Simulation summary

At the PET-OMat-S (machine-learned potential) level, Hf$_2$MoN$_3$ (Immm, No. 71) (at 12 gigapascals) shows a mean atomic volume of 11 Å³/atom. At the r²SCAN+D3(BJ) level, PbSb (P4/mmm) shows a mean atomic volume of 31 Å³/atom. At the MACE-MPA-0 (machine-learned potential) level, Fe$_9$NiSn$_2$ (Cmmm, No. 65) shows a mean atomic volume of 13 Å³/atom. According to SevenNet-l3i5 (machine-learned potential), SnSiO$_4$ (F$\bar{4}$3m, No. 216) has a mean atomic volume of 23 Å³/atom. At the SCAN level, Ta3GeSn2 (P3m1) shows a mean atomic volume of 22 Å³/atom. According to DFT (PBE), Cd$_2$HgS$_2$Se (Imm2, No. 44) has a mean atomic volume of 27 Å³/atom. As measured, HfO2 (P21/c) has a volume of 11.53 Å³/atom (diffraction). At the PW91 level, polar orthorhombic hafnia (Pca2$_1$, No. 29) shows a mean atomic volume of 11 Å³/atom. At the DFT (PBEsol) level, FeCoPt (C2/m, No. 12) shows a mean atomic volume of 13 Å³/atom. At the GFN1-xTB (tight binding) level, Ge$_5$Si$_6$C$_5$ (Cm, No. 8) (at 4 gigapascals) shows a mean atomic volume of 15 Å³/atom. At the PBE+D4 level, Sr2AlSbO6 (Fm-3m) (at 5 GPa) shows a mean atomic volume of 12 Å³/atom. As measured, GaInO3 (P63/mmc) has a volume of 11.42 Å³/atom (diffraction). At the MACE-MPA-0 (machine-learned potential) level, GaInO$_3$ (R$\bar{3}$c, No. 167) shows a mean atomic volume of 11 Å³/atom. At the SevenNet-l3i5 (machine-learned potential) level, IrCoSi$_4$ (R$\bar{3}$m, No. 166) shows a mean atomic volume of 14 Å³/atom. In experiments on unstrained Si3N4 (P63/m), the volume is 10.39 Å³/atom (150 K, diffraction). According to GFN1-xTB (tight binding), β-silicon nitride (P6$_3$/m, No. 176) (-3% strain applied along the [1$\bar{1}$00] axis) has a mean atomic volume of 11 Å³/atom. According to vdW-DF2, SrCuSb (P6$_3$/mmc, No. 194) has a mean atomic volume of 29 Å³/atom. Measurements on Cu (Fm-3m) find a volume of 11.81 Å³/atom (diffraction). At the MEAM (force field) level, hcp copper shows a mean atomic volume of 12 Å³/atom. At the SevenNet-0 (machine-learned potential) level, PtNiGe (Pm, No. 6) (-2% strain applied along the [001] axis) shows a mean atomic volume of 14 Å³/atom. According to DFT (PBE), PdCrO$_2$ (C2/m, No. 12) ((010) in-plane biaxial strain of -2.25%) has a mean atomic volume of 11 Å³/atom. According to PET-OMat-S (machine-learned potential), NiFeO$_3$ (R32, No. 155) has a mean atomic volume of 10 Å³/atom. According to Stillinger-Weber (force field), Cd2SSe (P-4m2) (+3% biaxial strain in the (001) plane) has a mean atomic volume of 27 Å³/atom. Experiment gives CoFe (Pm-3m) a volume of 11.66 Å³/atom (diffraction). At the DFT (PBEsol) level, CoFe (Cmmm, No. 65) shows a mean atomic volume of 11 Å³/atom. At the DFT (PBE) level, CsBiSeTe (Pmm2, No. 25) shows a mean atomic volume of 52 Å³/atom. According to MACE-MPA-0 (machine-learned potential), Pb$_2$HfTiO$_6$ (P4mm, No. 99) has a mean atomic volume of 14 Å³/atom. According to DFT (PBE), PtNi$_3$Ge$_2$Si$_2$ (Pm, No. 6) ((100) in-plane biaxial strain of +0.5%) has a mean atomic volume of 14 Å³/atom. According to PBE+D3(BJ), AlB$_5$N$_3$P$_3$ (C2, No. 5) has a mean atomic volume of 14 Å³/atom.